| crystal | space group | system | method | result | measured |
|---|---|---|---|---|---|
| trigonal Zr₂HfS₅Se | No. 156 | - | mBEEF | effective mass of electrons 0.71 mₑ | - |
| hexagonal Cd₂SSe | No. 186 | - | HSE06 | theoretical band gap 1.69 eV | - |
| rhombohedral InLuC₃N₆ | No. 146 | - | PET-MAD-S 1.6 (machine-learned potential) | modulus of rigidity (Hill average) 23.74 GPa; Hill-averaged Young's modulus 60.80 GPa; highest zone-center phonon frequency of the computed cell 2030 1/cm; mixing enthalpy with respect to R32 Lu₂C₃N₆ and R32 In₂C₃N₆ -9.406 meV/atom; ν (Hill average) 0.281; polycrystalline longitudinal elastic wave velocity vl 4.258 km/s | - |
| 1T-manganese diselenide | - | +2.25% biaxial strain in the (0001) plane | PBEsol+DMFT | largest lasting magnetic moment of any d shell in the paramagnetic regime 3.204 μB; largest unscreened (instantaneous) d-shell local moment 3.431 μB | - |
| rhombohedral GaTi₂P | No. 166 | - | PBEsol+DMFT | largest lasting magnetic moment of any d shell in the paramagnetic regime 0.107 μB; largest unscreened (instantaneous) d-shell local moment 1.609 μB; quasi-particle mass in units of the bare band mass 1.155 | - |
| tetragonal ZnLuNO | No. 123 | - | r2SCAN | density 9.419 g/cm^3; average nearest-neighbor distance 2.163 Å; unit-cell edge length a 3.319 Å; cell length c 4.325 Å; ⟨dNN⟩ (Zn site, 6-fold coordination) 2.286 Å | - |
| Sc6Ru2LiAg3 | I4mm | - | r²SCAN+rVV10 | mean atomic volume 18.5 Å^3/atom | - |
| niggliite (SnPt) | - | - | HSEsol+SOC | mean atomic volume 19.6 Å^3/atom | volume = 19.91 Å³/atom (diffraction) |
| HfTi3Pd2 | P4mm | - | PET-OMat-S (machine-learned potential) | mean atomic volume 17.0 Å^3/atom | - |
| rhombohedral PbVO₂ | No. 166 | - | BEEF-vdW | theoretical band gap 0.00 eV | - |
| monoclinic BiScCs₂Te₄ | No. 10 | - | r2SCAN | static dielectric constant ε0 19.7 | - |
| monoclinic GdLuO₄ | No. 8 | - | PBEsol | net magnetization 1.17 Bohr magnetons per atom | - |